formula	space group	system	method	atomic volume [Å³/atom]	experiment
Rb2SiTe4Zn	#121	-	OFR2	33	-
phase III potassium nitrate	-	-	HSE12s	16	volume 15.92 Å³/atom (diffraction)
SiGe	P3m1	at 1.5 GPa	B3LYP	22	-
Cu2InSb	#47	-	r2SCAN meta-GGA	19	-
ordered In0.75Al0.25As	#25	-	r2SCAN+SOC	27	-
NbMoCN	R3m	at 2.5 GPa	HSE06 hybrid DFT	10	-
Ba2Bi2O2Te3	#12	-	MACE-MPA-0 (machine-learned potential)	31	-
Mg2PSb3Si2	#5	-	r2SCAN meta-GGA	28	-